Simulation summary

Compound & Space group & System & lab value & Functional & Result \\
\hline
Ti2NaSe3 & P63/mmc, #194 & - & - & r²SCAN & magnetization M 0.00 μB per atom \\
Ti2CdS4 & Fd-3m, #227 & - & - & r²SCAN & magnetization M 0.29 μB per atom \\
Ru3TiO6 & P21/c, #14 & - & - & r²SCAN+U & heat of formation -1.68 eV per atom \\
Fe10Zn6S21 & Cm, #8 & - & - & r²SCAN & maximum on-site magnetic moment 3.60 μ_B; μ_0M_s 0.00 T; absolute value of the spin polarization at E_F 0.00 %; energy of the lowest non-ferromagnetic order relative to the ferromagnetic state -388 meV per magnetic atom \\
Co2LiGe & Fm-3m, #225 & - & volume = 11.41 Å³/atom (diffraction) & r²SCAN & cell volume per atom 10.8 Å^3/atom \\
Sn2GaSb & P-421m, #113 & - & - & r²SCAN+rVV10 & electronic DOS g(E_F) 0.01 per eV per atom \\
GaO & Pbca & no spin & - & r²SCAN+U & computed band gap 2.38 eV \\
La3Ca2Ge5 & C2221, #20 & - & - & GGA-PBEsol & magnetization M 0.00 μB per atom \\
PbCdSr & P63mc, #186 & - & - & r²SCAN & calculated density 7.40 g cm⁻³; cohesive energy of the solid 2.46 eV per atom; electronic DOS g(E_F) 0.06 per eV per atom \\
CaYMnC2 & Pnma & - & - & r²SCAN & computed band gap 0.00 eV \\
IrLi2TeSe5 & P212121, #19 & - & - & r²SCAN & calculated density 6.34 g cm⁻³; energy above the convex hull of competing phases 41 meV per atom; cohesive energy of the solid 3.39 eV per atom; electronic DOS g(E_F) 0.40 per eV per atom \\
NbCrS2 & Pc, #7 & - & - & r²SCAN+rVV10 & net magnetization μ₀M with unconstrained spin directions 0.00 T; stabilization energy of the lowest collinear or noncollinear state relative to the ferromagnet 278 meV per magnetic atom \\
CoLiBr2F & P21/m, #11 & - & - & r²SCAN+U & heat of formation -1.68 eV per atom \\
P2Se5 & P-1, #2 & NM calculation & - & r²SCAN+rVV10 & heat of formation -0.01 eV per atom \\
BaK3Cl5 & Pmm2, #25 & - & - & r²SCAN & calculated density 2.55 g cm⁻³; cohesive energy of the solid 3.67 eV per atom \\
Pb3S & I4/mmm, #139 & - & - & r²SCAN+rVV10 & magnetization M 0.00 μB per atom \\